Computed values

| Crystal | Space group | System | Theory | Remark | Result | observed |
|---|---|---|---|---|---|---|
| orthorhombic LaScO3 | Pnma | (100) surface | the study of adsorption in HSE06 (starting from r2SCAN's structures) | - | ΔE_F* (HSE06) 0.42 eV | - |
| orthorhombic KCuZrS<sub>3</sub>(010) slab | Cmcm | - | DFT (r2SCAN) | - | γ<sub>surf</sub> 0.3 J/m^2 | - |
| cubic Nb<sub>4</sub>Zn<sub>2</sub>C(211) slab | Fd-3m | - | DFT (r2SCAN) | - | γ<sub>surf</sub> 2.3 J/m^2 | - |
| orthorhombic Fe<sub>5</sub>Co<sub>6</sub>Al(101) slab | Immm | - | RPBE | - | γ<sub>surf</sub> 2.3 J/m^2 | - |
| tetragonal Sr<sub>5</sub>Ge<sub>2</sub>Bi | I4/mcm | - | r2SCAN+rVV10 | the magnetic order is undecided | maximum magnetic moment on an individual atom 0.05 μ_B; μ<sub>0M</sub> 0.04 T; spin polarization ratio at the Fermi energy (absolute value) 41 % | - |
| CaMnO3 | Pnma | - | r2SCAN, with HSE06's ε∞ | - | static k value 41 | static permittivity = 40 (polycrystal, ac impedance) |
| Ti6Sn5 | P63/mmc | - | DFT (r2SCAN) | the magnetic order is undecided | maximum magnetic moment on an individual atom 0.40 μ_B; μ<sub>0M</sub> 0.00 T; spin polarization ratio at the Fermi energy (absolute value) 0.00 %; energy change from FM to the most stable non-FM ordering -1 meV per magnetic atom | - |
| orthorhombic Ni<sub>3</sub>V<sub>2</sub>O<sub>8</sub> | Cmce | - | hybrid DFT (HSE06) | - | calculated VBM–CBM gap 4.0 eV | band gap = 2.35 eV (Kagome staircase, commensurate antiferromagnetic state, single crystal, 1.6 K, optical absorption) |
| tetragonal ScInS<sub>3</sub> | I4<sub>1</sub>/amd | - | DFT (r2SCAN) | - | theoretical density 3.63 g/cc; E<sub>compound</sub> − E<sub>competing</sub> phases 29 meV atom⁻¹; cohesion energy 4.51 eV per atom | - |
| orthorhombic Cu<sub>2</sub>CdGeSe<sub>4</sub> | - | neutral v<sub>Se</sub> center | r2SCAN+rVV10 | - | change in net spin moment caused by a single vacancy 0.00 μ_B | - |
| LaV3O9 | P21/m | - | hybrid DFT (HSE06) | - | calculated min. direct gap 4.22 eV; calculated fundamental gap including spin–orbit effects 4.20 eV | - |
| AgAlTe2 | I-42d | - | DFT (r2SCAN) | - | theoretical density 5.27 g/cc; E<sub>compound</sub> − E<sub>competing</sub> phases -49 meV atom⁻¹; cohesion energy 3.19 eV per atom | - |
| tetragonal Sm<sub>16</sub>WZn<sub>7</sub>Sb<sub>32</sub> | I-42m | - | r2SCAN+rVV10 | - | shear modulus 37 GPa; elastic modulus 93 GPa | - |
| Zr3ZnC | Pm-3m | - | DFT (r2SCAN) | - | enthalpy of formation -0.5 eV per atom | - |
| orthorhombic AgHgBr<sub>3</sub>(010) slab | Cmc2<sub>1</sub> | - | r2SCAN+D4 | - | γ<sub>surf</sub> 0.1 J/m^2 | - |
| Gd3Pt5 | P-62m | neutral Pt vacancy, Pt-rich | r2SCAN+rVV10 | - | formation energy 2.0 eV | - |
| orthorhombic Cs<sub>2</sub>AgNbTe<sub>4</sub> | Fddd | - | r2SCAN+rVV10 | - | V/N 40 Å³ per atom | - |
| orthorhombic CuCd<sub>3</sub>AlTe<sub>5</sub> | C222<sub>1</sub> | - | r2SCAN+rVV10 | - | V/N 31 Å³ per atom | - |
| NaCrTe2 | P-3m1 | - | DFT (r2SCAN) | - | shear modulus 25 GPa; elastic modulus 61 GPa | - |
| tetragonal BiCdO<sub>2</sub>Br | I4mm | - | r2SCAN+rVV10 | - | net magnetization 0.0 μB per atom | - |
| monoclinic Lu<sub>2</sub>ZrO<sub>5</sub> | C2/c | - | hybrid DFT (HSE06) | - | net magnetization 0.0 μB per atom | - |
| tetragonal ZnGeTeO<sub>6</sub> | P4<sub>2</sub>nm | - | DFT (r2SCAN) | - | theoretical density 6.41 g/cc; E<sub>compound</sub> − E<sub>competing</sub> phases 10 meV atom⁻¹; cohesion energy 4.17 eV per atom | - |
| orthorhombic W<sub>2</sub>C(121) slab | Pbcn | slab: large | BEEF-vdW, on RPBE's structures | - | H adsorption energy (BEEF-vdW) -0.75 eV | - |
| monoclinic Li<sub>3</sub>TiV<sub>2</sub>O<sub>6</sub> | C2/m | - | DFT (r2SCAN) | - | K<sub>0</sub> 132 GPa | - |
| Sr2ScSbO6 | P21/c | - | DFT (r2SCAN) | - | ion-clamped dielectric constant (r²SCAN) 3.89 | - |
| tetragonal Al<sub>2</sub>SiTe(110) slab | I-42d | - | DD-RSH-CAM, as a correction to r2SCAN | - | electron affinity χ calculated with DD-RSH-CAM 3.67 eV; E<sub>vac</sub> − E<sub>VBM</sub> (DD-RSH-CAM, lowest-energy surface) 5.33 eV | - |
| tetragonal ZrAgIn<sub>2</sub> | P4/mmm | - | DFT (r2SCAN) | - | theoretical density 8.57 g/cc; E<sub>compound</sub> − E<sub>competing</sub> phases -13 meV atom⁻¹; cohesion energy 3.66 eV per atom; DOS(E<sub>F</sub>) 0.35 per eV per atom | - |
| Er2FeIr3 | P63/mmc | (10-11) surface | DFT (r2SCAN) | - | E<sub>vac</sub> − E<sub>F</sub> 3.3 eV | - |
| tetragonal Mg<sub>2</sub>TeS | I-42d | - | HSEsol | - | V/N 27 Å³ per atom | - |
| Mo3Zn2N | P4132 | interstitial F | revTPSS | - | M<sub>tot</sub>(host cell + one F atom) − M<sub>tot</sub>(host cell) 0.00 μ_B | - |
| hexagonal SrIn<sub>3</sub>(20-21) slab | P6<sub>3</sub>/mmc | - | r2SCAN+rVV10 | - | E<sub>vac</sub> − E<sub>F</sub> 3.5 eV | - |
| BiSbS3 | Pnma | - | hybrid DFT (HSE06) | - | calculated min. direct gap 1.78 eV; calculated fundamental gap including spin–orbit effects 1.37 eV | - |